Computed values

gallium aluminum oxide (GaAlO$_{3}$) in Pmn2$_{1}$, +1% equibiaxial strain in (001) by MACE-MPA-0 (machine-learned potential) => average volume per atom 15.1 Å3/atom
Mn3Pt20P6 in Fm-3m by DFT (PBE) => cell parameter a 12.16 Å
ordered In$_{0.4}$Al$_{0.6}$As in R3m, -4.5% equibiaxial strain in (0001), other strain components zero by DFT (PBEsol) => m$_{e}$* 0.32 mₑ
α-VSO$_{5}$, spins antiparallel between neighbouring (100) planes by B3LYP => calculated E$_{gap}$ 3.87 eV
titanium tungsten oxide (TiWO$_{5}$) in Pm by DFT (r2SCAN) => density of states N(E) averaged over approximately E$_{F}$ ± 0.2 eV 0.082 states/eV per atom
hafnium selenide (HfSe$_{2}$) in Pa-3, 2 GPa by PBE+D3(BJ) => mass density 8.155 g/cm^3, average nearest-neighbor distance ⟨d$_{NN}$⟩ 2.661 Å, shortest Hf–X distance (X any atom) 2.661 Å [lab value: HfSe2 (P-3m1) at ambient pressure: density 7.46 g/cm³]
lanthanum scandium oxide (LaScO$_{3}$) in P3m1 by DFT (PBE) => wavenumber of the lowest-lying optical phonon at the Brillouin zone centre (negative if imaginary) 124.5 1/cm, mean high-frequency relative permittivity 4.952, directionally averaged long-wavelength refractive index 2.225, optical birefringence (extraordinary minus ordinary) -0.053 [lab value: LaScO3 (Pnma): refractive index 2.11 (film, ellipsometry at 400 nm)]
TaNbRu6 in P4/mmm, +0.75% uniaxial strain along [100] by PET-OMat-S (machine-learned potential) => average volume per atom 14.8 Å3/atom
TiP-type ZrAs by DFT (PBEsol) => wavenumber of the lowest-lying optical phonon at the Brillouin zone centre (negative if imaginary) 95.51 1/cm
C14 Laves phase NbFe$_{2}$, FM state by DFT (r2SCAN) (remark: doubtful) => average volume per atom 13.7 Å3/atom
intermetallic Ag$_{2}$Cd in I4/mmm, -1.5% equibiaxial strain in (001) by vdW-DF-cx => density of states N(E) averaged over approximately E$_{F}$ ± 0.2 eV 0.287 states/eV per atom, average in-plane stress (tensile positive) -1.081 GPa
C1 Hf4 N3 in C2/m, initialized in form 2 of C2/m by DFT (r2SCAN) => shortest Hf–X distance (X any atom) 2.227 Å
ordered Ta$_{0.2}$Nb$_{0.8}$N in P-6m2 by WC (remark: doubtful) => density of states N(E) averaged over approximately E$_{F}$ ± 0.2 eV 0.098 states/eV per atom
magnesium indium aluminum oxide (MgInAlO$_{4}$) in Imma by HSE06@PBE => calculated lowest direct bandgap 4.297 eV
scandium indium aluminum nitride (Sc$_{2}$In$_{3}$AlN$_{6}$) in Pm, uniaxial strain ∥ [100]: +1% by DFT (r2SCAN) => total energy per atom referenced to zero strain 0.978 meV atom⁻¹, axial stress under uniaxial loading (tensile positive) 2.927 GPa
FePb2TaO6 in Fm-3m by DFT (PBE) (remark: not the ground state; doubtful: the gap is so narrow that the bands may be inverted) => directional harmonic mean hole mass ⟨1/m$_{h}$*⟩⁻¹ 0.697 mₑ
indium aluminum sulfide (InAlS$_{3}$) in Cm by PBE+D3(BJ) (remark: doubtful) => m$_{e}$* 0.41 mₑ
FeNiO2 in C2/m, +1% uniaxial strain along [010], other dimensions held by DFT (LDA) => largest single-site spin moment (m$_{max}$) 3.178 μ_B
Bi1 Sb1 Te3, freestanding sheet, biaxially strained in plane by +0.8% by DFT (LDA) => average nearest-neighbor distance ⟨d$_{NN}$⟩ 3.008 Å, thickness d from the bottommost to the topmost atom 7.357 Å, shortest bond length from Te to its first coordination sphere 2.946 Å, longest Te–neighbour distance in the first coordination sphere 3.188 Å
2H-WSe$_{2}$ in P6$_{3}$/mmc, +2.4% equibiaxial strain in (0001), other strain components zero by PET-OMAD-S+D3(BJ) (machine-learned potential) => total energy per atom referenced to zero strain 17.47 meV atom⁻¹, average in-plane stress (tensile positive) 5.868 GPa
CdHgSeTe in P3m1, -1.5% uniaxial strain along [0001], other dimensions held by hybrid DFT (HSE06) => calculated lowest direct bandgap 0.312 eV
ordered K$_{0.5}$Li$_{0.5}$BiO$_{3}$ in R32, 12 GPa by DFT (PBEsol) => cell parameter a 5.577 Å, cell parameter along the c axis 13.74 Å, mass density 7.536 g/cm^3, average nearest-neighbor distance ⟨d$_{NN}$⟩ 2.068 Å, shortest bond length from K to its first coordination sphere 2.376 Å, longest K–neighbour distance in the first coordination sphere 2.376 Å
intermetallic LiIrZn$_{2}$ in Fm-3m by PBE+SOC => calculated E$_{gap}$ 0.00 eV
tantalum niobium vanadium oxide (Ta$_{2}$NbVO$_{10}$) in Pm, -1% equibiaxial strain in (100) by DFT (r2SCAN) => average volume per atom 13.3 Å3/atom
ordered ZnS$_{0.25}$Se$_{0.5}$Te$_{0.25}$ in Pmm2, uniaxial strain ∥ [100]: -1% by DFT (PBEsol) => m$_{e}$* 0.11 mₑ
ordered Ge$_{0.375}$Si$_{0.625}$ in Pmm2, +4.5% equibiaxial strain in (001), other strain components zero by DFT (PBEsol) => average nearest-neighbor distance ⟨d$_{NN}$⟩ 2.451 Å, shortest bond length from Ge to its first coordination sphere 2.472 Å, longest Ge–neighbour distance in the first coordination sphere 2.487 Å
titanium tin sulfide (TiSnS$_{4}$) in I-4, uniaxial strain ∥ [001]: -3% by DFT (LDA) => total energy per atom referenced to zero strain 1.516 meV atom⁻¹, axial stress under uniaxial loading (tensile positive) -0.636 GPa
Ba1 Hf1 O6 Pb1 Sr1 in F-43m by SevenNet-l3i5 (machine-learned potential) => average volume per atom 15.3 Å3/atom
Cd2SnO4 in Pbam by HSE06@PBE => calculated lowest direct bandgap 1.789 eV
Al3PAsSb in Cm, +4.5% biaxial strain in the (001) plane, other dimensions held by GW (G0W0@PBE) => calculated E$_{gap}$ 1.69 eV
vanadium hydride (V$_{2}$H) in C222, -2.4% equibiaxial strain in (100) by DFT (r2SCAN) => calculated E$_{gap}$ 0.00 eV [lab value: unstrained VH0.5 (alloy): band gap 0 eV (a metal, no gap)]
ordered CoPtSi$_{0.5}$Ge$_{0.5}$ in P3m1 by PET-OMat-S (machine-learned potential) => stiffness matrix element C44 62.00 GPa